| Compound | Space group | Method | Result | lab value |
|---|---|---|---|---|
| double perovskite Cs2BiCuCl6 | Fm-3m | r²SCAN+rVV10 | ρ_calc 4.43 g/cm3; E_compound − E_competing phases 2 meV atom⁻¹; energy of cohesion 3.24 eV/atom | - |
| intermetallic SrCaGa2Al2 | P-6m2, hexagonal | DFT-r2SCAN | G-modulus 33 GPa; E-modulus 80 GPa | - |
| zinc-blende cadmium sulfide | - | r²SCANh | ΔHf -0.84 eV/atom | formation enthalpy -148 kJ/mol (give or take 0.022, at 298 K, by oxide melt solution calorimetry) |
| double perovskite LiLa2SbO6 | - | PET-MAD corrected by r²SCAN | mean linear thermal expansion coefficient from 300 to 1200 K by molecular dynamics with a DFT-corrected potential 14.0 ×10⁻⁶ K⁻¹; absolute value of the average linear CTE (300–1200 K) 14.0 ×10⁻⁶ K⁻¹; max-to-min spread Δα of the lattice-parameter expansion coefficients between 300 and 1200 K in MD simulations using a DFT-corrected interatomic potential 8.1 ×10⁻⁶ K⁻¹ | - |
| lead fluoroiodide (PbIF) | P4/nmm, tetragonal | DFT-HSE06 | ΔHf -1.55 eV/atom | - |
| FeTcO3 | Pnma | r²SCAN+U | ρ_calc 6.35 g/cm3 | - |
| Sr5NbN5 (strontium niobium nitride) | Pbcm, orthorhombic | DFT-HSE06 | ΔHf -0.91 eV/atom | - |
| (H3O)CoBr3 | R3c | DFT-r2SCAN | volume 16.6 Å3/atom | - |